Calculated properties

Q: What does optPBE-vdW give for a (101) thin film of Au3MgZr2 (~12 Å thick ({301} of the parent tetragonal lattice), outermost Au replaced by Ag)?
A: The density of states within about 0.2 eV of the Fermi level is 0.773 states/eV per atom.

Task: estimate the GGA-PBEsol result for the (10-10) surface of Ag2V3S6Te (space group P-62m) (14.1 Å film).
Answer: work function 4.60 eV

Task: estimate the rVV10 result for CoTeI (space group Pmmn).
Answer: density of states within about 0.2 eV of the Fermi level 0.528 states/eV per atom, shear modulus (Hill average) 20.96 GPa, Young's modulus (Hill average) 51.80 GPa and Poisson's ratio (Hill average) 0.236

Q: What does DFT-LDA give for Mo3Ta4 (space group C2/m, no. 12)?
A: The density of states within about 0.2 eV of the Fermi level is 0.699 states/eV per atom.

Q: What does GGA-PBEsol give for a neutral vacancy on the lithium sublattice (12-fold site) in AuLi7N2 (space group Cmmm, no. 65) (40-atom simulation cell, with respect to the elemental phases)?
A: The formation energy is 2.87 eV.

Task: estimate the SCAN+rVV10 result for a (100) film of CaNiPN (about 7 Å thick (on the ordered crystal's own axes), with Pb for the outermost Ca).
Answer: density of states within about 0.2 eV of the Fermi level 0.407 states/eV per atom

In experiments on F2O3Sr2Ti (P4/nmm), the band gap is 3.36 eV (powder, 295 K, diffuse reflectance).
Q: What does GW (G0W0 from r2SCAN) give for F2O3Sr2Ti (space group P4/nmm, no. 129)?
A: The computed widest gap near the Fermi level is 4.526 eV and the computed gap between filled and empty levels is 4.526 eV.

Task: estimate the r²SCAN result for a (10-10) thin film of Al3Ga2IrSc3 (roughly 12 angstroms thick, using the ordered phase's crystallographic axes, outermost gallium atoms replaced by silicon).
Answer: density of states within about 0.2 eV of the Fermi level 0.447 states/eV per atom

Task: estimate the SevenNet-l3i5 (machine-learned potential) result for Ti2WMn3 (space group P4/mmm).
Answer: formation energy -0.22 eV per atom

Task: estimate the Stillinger-Weber (force field) result for the (11-20) ordered CdS0.4Se0.6 surface (space group R3m, no. 160) (8.5 Å thick film).
Answer: surface energy 0.82 J/m²

Task: estimate the r2SCAN-L result for CuIn2NiPd (space group P3m1, no. 156).
Answer: density of states within about 0.4 eV of the Fermi level 0.506 states/eV per atom

Task: estimate the GGA-PBEsol result for the (001) Cr2Rh5 surface (space group C2/c, no. 15) (6.7 Å thick film).
Answer: surface energy 2.94 J/m²

Task: estimate the GGA-PBEsol result for Pb substituting for Ga in MgGa3 (space group Pm-3m) (1 in 24) (remark: doubtful).
Answer: substitution energy 0.51 eV

Q: What does optB86b-vdW give for a neutral hydrogen interstitial defect in Mg3Zr (space group P4/mmm, no. 123) (32-atom supercell, Zr-rich conditions) (remark: doubtful: it includes the strain energy of another functional's geometry)?
A: The formation energy is -0.71 eV.

Task: estimate the HSE result for O6Pb2SnZr (space group R3, no. 146).
Answer: volume 14.0 Å³ per atom

Q: What does GGA-PBEsol give for tantalum at the molybdenum position in F3K3MoO3 (space group R3, no. 146) (25% Ta substitution)?
A: The net spin moment of the cell is 1 μB and the largest spin moment on one atom is 0.308 μB.